| crystal | symmetry | case | theory | result | measured |
|---|---|---|---|---|---|
| Ti2TaNbRu4 | P4/mmm | biaxially strained by +2.4% in the (001) plane | PBEsol | lattice parameter a 3.134 angstrom; lattice parameter c 12.23 angstrom; crystal density 10.70 g/cm³; avg. NN distance rNN 2.676 angstrom; shortest Ti–X distance (X in the first shell) 2.653 angstrom; largest Ti–ligand distance in the first coordination shell 2.680 angstrom | - |
| Ru5Ni3 | Pmm2 | biaxially strained by -1.2% in the (001) plane | PBEsol | lattice parameter a 2.619 angstrom; b lattice parameter 4.077 angstrom; lattice parameter c 9.148 angstrom; crystal density 11.59 g/cm³; avg. NN distance rNN 2.535 angstrom; shortest Ni–X distance (X in the first shell) 2.522 angstrom | - |
| half-Heusler DyPtBi | - | - | PBEsol | lattice parameter a 6.663 angstrom; crystal density 12.72 g/cm³; avg. NN distance rNN 2.885 angstrom | a = 6.644 Å (single crystal) |
| Al2TaNbO8 | Pnc2 | - | PBEsol | lattice parameter a 4.765 angstrom; b lattice parameter 4.473 angstrom; lattice parameter c 11.29 angstrom; crystal density 6.290 g/cm³; avg. NN distance rNN 1.889 angstrom | - |
| Tm2FeGa6Bi2 | P4/mmm | - | PBE | lattice parameter a 4.375 angstrom; lattice parameter c 12.07 angstrom | - |
| YScO3 | R-3c | at a pressure of 3 GPa | r2SCAN | lattice parameter a 5.623 angstrom; lattice parameter c 13.48 angstrom; crystal density 4.909 g/cm³; avg. NN distance rNN 2.094 angstrom; shortest O–X distance (X in the first shell) 2.073 angstrom; largest O–ligand distance in the first coordination shell 2.177 angstrom | YScO3 (perovskite, Pnma) at ambient pressure: density = 4.931 g/cm³ (from unit-cell volume) |
| Sb2PI | P3m1 | at a pressure of 1.5 GPa | r2SCAN+D3(BJ) | lattice parameter a 3.925 angstrom; lattice parameter c 24.64 angstrom; crystal density 6.081 g/cm³; avg. NN distance rNN 2.859 angstrom; shortest Sb–X distance (X in the first shell) 2.635 angstrom; largest Sb–ligand distance in the first coordination shell 3.266 angstrom | - |
| Pb7S4Se3 | R-3m | - | PBE | lattice parameter a 4.311 angstrom; lattice parameter c 73.93 angstrom; crystal density 7.602 g/cm³; avg. NN distance rNN 3.037 angstrom; shortest S–X distance (X in the first shell) 3.014 angstrom; largest S–ligand distance in the first coordination shell 3.018 angstrom | - |
| AlCl3 | C2/m | - | PBE+D3(BJ) | lattice parameter a 5.944 angstrom; b lattice parameter 10.29 angstrom; lattice parameter c 6.191 angstrom; crystal density 2.462 g/cm³; avg. NN distance rNN 2.332 angstrom; lattice angle β of the conventional cell 108.2 degrees | a = 5.914, b = 10.234, c = 6.148 Å (diffraction structure refinement, on the paper's own axes), density = 2.44 g/cm³ (given as relative density) |
| Zn2PCl | P3m1 | -2.4% biaxial strain in the (0001) plane | PBE+D3(BJ) | lattice parameter a 3.865 angstrom; lattice parameter c 6.595 angstrom; crystal density 3.837 g/cm³; avg. NN distance rNN 2.318 angstrom; shortest Cl–X distance (X in the first shell) 2.522 angstrom; largest Cl–ligand distance in the first coordination shell 2.522 angstrom | - |
| CuCo2S4 | Fd-3m | - | PBE | lattice parameter a 9.479 angstrom; crystal density 4.829 g/cm³; avg. NN distance rNN 2.255 angstrom | a = 9.46 Å (spinel), density = 4.65 g/cm³ (carrollite (spinel)) |
| WS2 | - | two-dimensional structure | LDA | lattice parameter a 3.130 angstrom; avg. NN distance rNN 2.390 angstrom; thickness t measured between outermost atomic centres 3.128 angstrom | - |
| alpha-GeTe | - | biaxially strained by -0.75% in the (0001) plane | PBEsol | lattice parameter a 4.132 angstrom; lattice parameter c 10.56 angstrom; crystal density 6.391 g/cm³; avg. NN distance rNN 2.819 angstrom; shortest Ge–X distance (X in the first shell) 2.819 angstrom; largest Ge–ligand distance in the first coordination shell 3.124 angstrom | unstrained GeTe (R3m): a = 4.173, c = 10.691 Å (300 K, diffraction), density = 6.17 g/cm³ (single crystal, 298 K) |
| Ba3DyFeS6 | R-3c | - | PBE | lattice parameter a 11.95 angstrom; lattice parameter c 13.38 angstrom | - |
| W3Mo2Si10 | C2/m | uniaxial strain ε = +1% along [010] | PBEsol | lattice parameter a 12.36 angstrom; b lattice parameter 3.232 angstrom; lattice parameter c 10.09 angstrom; crystal density 8.446 g/cm³; avg. NN distance rNN 2.590 angstrom; shortest W–X distance (X in the first shell) 2.611 angstrom | - |
| PbO | P4/nmm | - | rVV10 | lattice parameter a 4.081 angstrom; lattice parameter c 4.992 angstrom; crystal density 8.916 g/cm³; avg. NN distance rNN 2.364 angstrom | a = 3.976, c = 5.025 Å (tetragonal), density = 9.14 g/cm³ (litharge, printed as specific gravity) |